First-principles data

La3LuO6 [P3m1, trigonal]
functional: HSE06
calculated VBM–CBM gap: 5.4 eV

AgGa3As2Te2 [P-4m2, tetragonal]
functional: LC-ωPBE
calculated VBM–CBM gap: 5.4 eV

α-Sn [Fd-3m], +1% biaxial strain in the (110) plane, other dimensions held
functional: LDA
calculated VBM–CBM gap: 0.0 eV
experiment: unstrained Sn (α, Fd-3m): band gap 0.0 eV (0 K)

PbBe4SSe4 [I-4m2, tetragonal]
functional: HSE06
calculated VBM–CBM gap: 1.0 eV

Mg3SSe2 [Immm, orthorhombic], +1% biaxial strain parallel to (001)
functional: DD-RSH-CAM
calculated VBM–CBM gap: 3.1 eV

ordered Sn0.5Ge0.25Si0.25O2 [Imm2, orthorhombic]
functional: HSE06
calculated VBM–CBM gap: 3.6 eV

PdCoO2 delafossite, -0.75% [1-100] uniaxial strain
functional: HSE06
calculated VBM–CBM gap: 0.0 eV
experiment: unstrained PdCoO2 (delafossite, R-3m): band gap 0 eV (metallic, no gap)

orthorhombic MgSiN2 [Pna21]
functional: M05
calculated VBM–CBM gap: 7.0 eV
experiment: band gap 5.6 eV (X-ray emission and absorption)

Mo2NbSb [P4_2/mmc, tetragonal]
functional: HSE06
calculated VBM–CBM gap: 0.0 eV

Lu3TaO7 [C222_1, orthorhombic]
functional: HSE06
calculated VBM–CBM gap: 5.0 eV

Bi2S3 [C2/c]
functional: M06-SX
calculated VBM–CBM gap: 1.8 eV
experiment: Bi2S3 (Pnma): band gap 1.3 eV (298 K)

Ag4S3O3 [P1, triclinic], +2% biaxial strain parallel to (100)
functional: GW (G₀W₀@HSE06)
remark: doubtful
calculated VBM–CBM gap: 0.9 eV